Computed values

r2SCAN+rVV10 run on MgPd₅P₄ in P2/m, no. 10 finished: magnetic moment = 0.0 μB per atom
r2SCAN run on NbMn₂Rh₃ in P6̄m2, no. 187 finished: bulk modulus = 179 GPa
r2SCAN+rVV10 run on K₃Hg(NO₂)₄(NO₃) in Pnma, no. 62 finished: volume = 14 Å³ per atom; vs measured: volume 14.87 Å³/atom (diffraction)
r2SCAN run on YCo₃Ti₂N₄ in P2/m, no. 10 finished: volume = 11 Å³ per atom